Simulation summary

* LaI (space group P63/mmc): GGA-PBE density of electronic states g(E) within roughly 0.2 eV on either side of the Fermi level 0.523 states/eV per atom, mean Fermi speed 3.603 10⁵ m/s
* orthorhombic GaSc2N3 (space group Immm, no. 71): DFT-LDA atomic volume 10.4 Å³ per atom
* rock-salt CaO (space group Fm-3m), +0.8% uniaxial strain along [111]: DFT-LDA orientationally averaged effective hole mass (harmonic average) 0.817 m0
* B2 MgAg (space group Pm-3m): GGA-PBEsol atomic volume 17.7 Å³ per atom [measured: volume 18.16 Å³/atom (diffraction)]